{"compound": "FePdNi", "space_group": "Imm2", "system": "(010) surface, 3.5 Å film", "method": "GGA-PBEsol", "theoretical band gap [eV]": 0.00}
{"compound": "(112̄0)-oriented TiCs₂PCl surface", "space_group": "#187", "system": "4.3 Å thick", "method": "GGA-PBEsol", "theoretical band gap [eV]": 0.19}
{"compound": "LaPd₂In intermetallic", "space_group": "#194", "method": "GGA-PBEsol", "theoretical band gap [eV]": 0.00}
{"compound": "(112̄0)-oriented β-potassium bismuth disulfide surface", "system": "8.2 Å thick", "method": "HSE06@PBE", "theoretical band gap [eV]": 2.71, "observed": "bulk KBiS2 (R-3m): band gap 1.55 eV (powder, diffuse reflectance)"}
{"compound": "Na₂Au intermetallic", "space_group": "#140", "system": "(101)-oriented surface, 10.9 Å thick", "method": "r²SCAN+SOC", "theoretical band gap [eV]": 0.00}
{"compound": "Li₄Mg intermetallic", "space_group": "#12", "system": "(100)-oriented surface, 20.5 Å thick", "method": "GGA-PBE", "theoretical band gap [eV]": 0.00}
{"compound": "Lu (lutecium)", "space_group": "#194", "method": "GGA-PBE", "theoretical band gap [eV]": 0.00, "observed": "band gap 0 eV (a metal, no gap)"}
{"compound": "NbW₄ intermetallic", "space_group": "#69", "system": "(010)-oriented surface, 6.7 Å thick", "method": "GGA-PBEsol", "theoretical band gap [eV]": 0.00}
{"compound": "Cd₂SrBaAs₄O₁₄", "space_group": "#1", "method": "HSE06@PBE", "theoretical band gap [eV]": 4.34}
{"compound": "CaY₂Te₄ (calcium yttrium telluride)", "space_group": "#10", "method": "GW (G₀W₀@PBEsol)", "theoretical band gap [eV]": 1.38}
{"compound": "In₂Ga₂AlAs₅ (indium gallium aluminum arsenide)", "space_group": "#160", "system": "(112̄0)-oriented surface, 6.2 Å thick", "method": "GGA-PBEsol", "theoretical band gap [eV]": 0.29}
{"compound": "CsKAg₂O₂ (cesium potassium silver oxide)", "space_group": "#71", "method": "mBJ", "theoretical band gap [eV]": 2.62}
{"compound": "MnIrBr₆ (manganese iridium bromide)", "space_group": "#15", "method": "HSE06", "theoretical band gap [eV]": 0.37}
{"compound": "(110)-oriented TiHfGe₂Si₂ surface", "space_group": "#22", "system": "10.9 Å thick", "method": "GGA-PBE", "theoretical band gap [eV]": 0.00}
{"compound": "Li₅AlO₄ (pentalithium aluminate)", "space_group": "#59", "system": "(010)-oriented surface, 12.8 Å thick", "method": "PBE0@PBE", "theoretical band gap [eV]": 5.39}
{"compound": "LaBC", "space_group": "I4mm", "system": "(100) surface, 9.9 Å film", "method": "r²SCAN", "theoretical band gap [eV]": 0.70}